Simulation summary

compound & space group & system & measured & functional & remark & result \\
\hline
GaInLi$_{2}$Se$_{2}$Te$_{2}$ & #5 & - & - & PBEsol & - & cell volume per atom 27.5 A^3/atom \\
Ca$_{2}$NiPtO$_{6}$ (calcium nickel platinum oxide) & #164 & - & - & PBEsol & doubtful & direction-averaged optical dielectric constant 6.382; static refractive index n(0) averaged over directions 2.526 \\
CuO$_{7}$S$_{2}$ & #2 & - & - & HSE06 & - & net magnetic moment μ 0.10 Bohr magnetons per atom \\
Zr3Ge & Pm-3n & on the lattice of Nb3Ge & - & PBEsol & - & mean nearest-neighbor separation 2.626 Å; mean distance between the zirconium site and the 14 closest atoms 2.965 Å \\
SnNb2O6 & C2/c & +4.5% biaxial strain in the (001) plane & - & PBEsol & - & E$_{strained}$ − E$_{unstrained}$ 31.24 meV/atom; average in-plane stress (σ$_{xx}$ + σ$_{yy}$)/2 (tensile > 0) 8.389 GPa \\
NbO2 & C2/m & - & - & HSE06 & doubtful & calculated smallest direct gap 0.841 eV \\
CMn2 & P-3m1, trigonal & - & - & r2SCAN & - & density of electronic states g(E) within roughly 0.2 eV on either side of the Fermi level 0.605 states/eV per atom; average Fermi velocity 3.568 10⁵ m/s; spin polarisation in the vicinity of the Fermi level -29.95 %; Hill shear modulus 84.95 GPa; E$_{VRH}$ 204.3 GPa; elastic modulus C$_{11}$ 277.1 GPa \\
L12 PtNi3 & Pm-3m & -1% biaxial strain in the (111) plane & unstrained PtNi3 (Cu3Au type (L1_2), ordered, Pm-3m): saturation moment per atom 0.38 μB (annealed, ordered; extrapolated to 0 K) & PBEsol+SOC & doubtful & net magnetic moment μ 0.53 Bohr magnetons per atom \\
CsKGe2P2 & P3m1 & - & - & PBEsol & - & bulk elastic modulus 38 GPa \\
ScIrCoGe (scandium iridium cobalt germanide) & #216 & at 5 GPa & - & SCAN+rVV10 & - & net magnetic moment μ 0.26 Bohr magnetons per atom \\
Ba$_{2}$H$_{2}$S & #139 & - & - & PBEsol & - & index of refraction n for 193 nm light 1.622; optical extinction coefficient at a wavelength of 193 nm 1.749; static refractive index n(0) averaged over directions 2.277; birefringence (n$_{e}$ − n$_{o}$) 0.023 \\
Sr-Ca-Ag compound Sr$_{3}$CaAg$_{8}$ & #5 & at 1 GPa & - & r2SCAN & - & calculated electronic band gap 0.00 eV \\
Ag2GeS3 & Cmc21 & +0.8% biaxial strain in the (100) plane & unstrained Ag2GeS3 (Cmc21): smallest direct gap 2.13 eV (powder, UV-vis diffuse reflectance) & revTPSS & - & calculated smallest direct gap 0.919 eV \\
Bi$_{2}$GeSe$_{4}$ & #119 & - & - & LDA & - & formation enthalpy -0.22 eV atom⁻¹ \\
V6AlSn & Pm-3 & - & - & HSE06 & - & cell volume per atom 14.1 A^3/atom \\
Zr-Ti-Sn-Ga compound Zr$_{3}$Ti$_{3}$Sn$_{2}$Ga & #189 & - & - & r2SCAN-L & doubtful: it includes the strain energy of another functional's geometry & formation enthalpy -0.49 eV atom⁻¹ \\
Pt-Ag compound Pt$_{5}$Ag & #189 & - & - & optB88-vdW & - & density of electronic states g(E) within roughly 0.2 eV on either side of the Fermi level 1.694 states/eV per atom \\
Cu$_{2}$CrBr$_{6}$ (copper chromium bromide) & #146 & - & - & rev-vdW-DF2 & - & density of electronic states g(E) within roughly 0.2 eV on either side of the Fermi level 0.957 states/eV per atom; spin polarisation in the vicinity of the Fermi level 66.26 %; largest local spin magnetic moment μ$_{spin}$ 2.744 μ_B \\
Ga4Al2As3Bi3 & P3m1 & - & - & WC & - & cell volume per atom 27.2 A^3/atom \\
Rb$_{2}$TiWN$_{4}$ (rubidium titanium tungsten nitride) & #82 & (001) in-plane biaxial strain of +2%, no out-of-plane cell relaxation & - & HISS+SOC & - & calculated smallest direct gap 3.214 eV; hole conductivity effective mass (directional harmonic mean) 0.667 m_e; E$_{strained}$ − E$_{unstrained}$ 5.999 meV/atom; average in-plane stress (σ$_{xx}$ + σ$_{yy}$)/2 (tensile > 0) 2.452 GPa \\
Cu-Ni-Al compound CuNiAl & #156 & - & - & PBEsol & - & cell volume per atom 12.3 A^3/atom \\
WReS3Se & P3m1, trigonal & - & - & rVV10 & - & net magnetic moment μ 0.08 Bohr magnetons per atom \\
TiAl3-type Pd3In & I4/mmm & - & - & HSE06 & - & elastic modulus C$_{13}$ 144.2 GPa; elastic modulus C$_{33}$ 178.7 GPa; elastic modulus C$_{44}$ 80.87 GPa; ν$_{VRH}$ 0.362; polycrystalline P-wave velocity 4.375 km/s; S-wave velocity of the polycrystalline material 2.033 km/s \\
Ba2ZrPdO6 & Fm-3m & - & - & PBEsol & - & bulk elastic modulus 165 GPa \\